Calculated properties

At the GFN1-xTB (tight binding) level, In5Ga2P4As3 [R3m] (+2% biaxial strain in the (11-20) plane) shows a volume per atom of 26 Å³/atom.

At the rev-vdW-DF2 level, ordered MoSe0.5Te1.5 [P-6m2] ((0001)-plane biaxial strain: -3%) shows a volume per atom of 23 Å³/atom.

According to DFT-PBE, CdZnTe2 [P3m1] (+1% biaxial strain in the (0001) plane, other dimensions held) has an average nearest-neighbor distance of 2.738 angstrom, a distance from cadmium to the closest atom in its first coordination shell of 2.830 angstrom and a first-shell Cd bond distance (max.) of 2.859 angstrom.

According to MACE-MPA-0 (machine-learned potential), MgPdO2 [R-3m] has a volume per atom of 11 Å³/atom.

At the DFT-r2SCAN level, Li2W2O7 [P-1] (-1% biaxial strain in the (001) plane) shows an average electron effective mass of 3.57 m₀.

At the DFT-PBE level, zinc zirconate [R3c] (remark: doubtful: it includes the strain energy of another functional's geometry) shows a formation enthalpy of -2.5 eV per atom.

At the DFT-PBEsol level, ordered Sn0.5Si0.5C4 [P1] (P1-ordered, unlike-pair fraction 80%) shows a density ρ of 4.941 g/cc, an average nearest-neighbor distance of 1.637 angstrom, a unit-cell edge length a of 4.837 angstrom, a lattice constant b of 5.589 angstrom and a c lattice constant of 6.596 angstrom.

At the SevenNet-0 (machine-learned potential) level, Ge2STe [Cm] (+1.2% uniaxial strain along [100]) (remark: doubtful: it relaxed to a cell whose proportions differ from the given one's by over 8%) shows a volume per atom of 27 Å³/atom.

At the PBE0 level, Ba3Y2O5F2 [I4/mmm] (on the lattice of Ba3In2O5F2) shows a calculated smallest direct gap of 5.465 eV.

Experimentally, MnSe (F-43m) has a volume of 24.64 Å³/atom (diffraction). At the DFT-r2SCAN level, manganese monoselenide [F-43m] (magnetic moments reversed on every other (111) plane) shows a volume per atom of 25 Å³/atom.

At the DFT-r2SCAN level, InGaSe2 [I222] shows a first-shell Ga bond distance (max.) of 3.477 angstrom.

At the DFT-PBEsol level, violarite (FeNi2S4) (-1.5% biaxial strain parallel to (110), zero out-of-plane strain) shows an average nearest-neighbor distance of 2.113 angstrom, a distance from sulfur to the closest atom in its first coordination shell of 2.063 angstrom and a first-shell S bond distance (max.) of 2.244 angstrom.